DFT results

With HSE06 hybrid DFT, we obtain for orthorhombic ordered Hf0.5Ti0.5O2 (P2_12_12, No. 18) a calculated direct band gap of 4.38 eV, a density of 7.19 g/cm3 and a decomposition energy (negative if stable) of 56 meV atom⁻¹. As measured, Hf0.5Ti0.5O2 (Pbcn) has a density of 7.21 g/cm³. With HSE06+D3, we obtain for monoclinic NbW2Se2S3Cl (Pm, No. 6) a calculated direct band gap of 1.48 eV, a calculated band gap including spin-orbit coupling of 0.99 eV, a density of 7.70 g/cm3 and a decomposition energy (negative if stable) of 29 meV atom⁻¹. With HSE06 hybrid DFT, we obtain for tetragonal calcium silicon nitride (I-42d, No. 122) a calculated direct band gap of 5.58 eV. In the lab, CaSiN2 (orthorhombic, Pbca) shows an optical gap of 4.16 eV (approximate value, diffuse reflection spectrum). With HSE06 hybrid DFT, we obtain for o-MgB12C2 a calculated direct band gap of 3.09 eV. Calculations on monoclinic CsKIn2F6 (Cm, No. 8) with HSE06 hybrid DFT yield a calculated direct band gap of 4.53 eV and a calculated band gap including spin-orbit coupling of 3.98 eV. Calculations on triclinic Cs3Co2NbN4 (P-1, No. 2) with HSE06 hybrid DFT yield a calculated direct band gap of 1.87 eV. Calculations on ThTe3 (P21/m) with r2SCAN+D4 yield a calculated direct band gap of 0.87 eV. With HSE06 hybrid DFT, we obtain for orthorhombic silver aluminate a calculated direct band gap of 2.64 eV and a calculated band gap including spin-orbit coupling of 2.35 eV. Experimentally, it has an optical gap of 2.95 eV (at an unstated temperature, on a powder). Calculations on trigonal Bi3Ga2IrO9 (P-3, No. 147) with HSE06+D3 yield a calculated direct band gap of 1.87 eV, a calculated band gap including spin-orbit coupling of 1.68 eV, a density of 8.61 g/cm3 and a decomposition energy (negative if stable) of 120 meV atom⁻¹. Calculations on AlSF (P3m1) with r2SCAN meta-GGA yield a calculated direct band gap of 5.17 eV. With HSE06 hybrid DFT, we obtain for stannite Cu2CdSiTe4 a calculated direct band gap of 1.32 eV. With HSE06 hybrid DFT, we obtain for triclinic Gd12Al17Si3O45N3 (P1, No. 1) a calculated direct band gap of 4.66 eV and a calculated band gap including spin-orbit coupling of 4.65 eV. With HSE06 hybrid DFT, we obtain for cubic bismuth zirconate (Fd-3m, No. 227) a calculated direct band gap of 4.03 eV. As measured, Bi2Zr2O7 (defect fluorite, Fm-3m) has a band gap of 2.27 eV (powder, UV-Vis-NIR diffuse reflectance). With HSE06 hybrid DFT, we obtain for rhombohedral magnesium tin nitride (R-3m, No. 166) a calculated direct band gap of 3.42 eV and a calculated band gap including spin-orbit coupling of 3.15 eV. In experiments on MgSnN2 (alloy, Fm-3m), the band gap is 2.3 eV. With HSE06 hybrid DFT, we obtain for YBiS3 (P213) a calculated direct band gap of 2.85 eV. Calculations on monoclinic NaSi4As5 (P2_1/m, No. 11) with HSE06 hybrid DFT yield a calculated direct band gap of 1.18 eV. With HSE06 hybrid DFT, we obtain for Ba4Ce4O11(O2) (Pm) a calculated direct band gap of 4.04 eV and a calculated band gap including spin-orbit coupling of 3.80 eV. With HSE06 hybrid DFT, we obtain for triclinic Pd4PbP8 (P-1, No. 2) a calculated direct band gap of 0.51 eV. With HSE06 hybrid DFT, we obtain for orthorhombic La4GaN5 (Cmc2_1, No. 36) a calculated direct band gap of 2.00 eV and a calculated band gap including spin-orbit coupling of 1.99 eV. With HSE06 hybrid DFT, we obtain for cubic Sr3Sc2Si3O12 (Ia-3d, No. 230) a calculated direct band gap of 5.52 eV, a density of 4.23 g/cm3 and a decomposition energy (negative if stable) of 18 meV atom⁻¹. With r2SCANh, we obtain for orthorhombic Ac4PoTe5 (Pmc2_1, No. 26) a calculated direct band gap of 1.12 eV, a calculated band gap including spin-orbit coupling of 0.81 eV, a density of 7.58 g/cm3 and a decomposition energy (negative if stable) of -4 meV atom⁻¹. Calculations on Al2SbAs (R3m) with HSE06 hybrid DFT yield a calculated direct band gap of 1.19 eV. Calculations on orthorhombic K2MgHg2S4 (Ibam, No. 72) with HSE06 hybrid DFT yield a calculated direct band gap of 3.25 eV. Calculations on Rb10LaIr9O30 (R-3m) with HSE06 hybrid DFT yield a calculated direct band gap of 1.16 eV.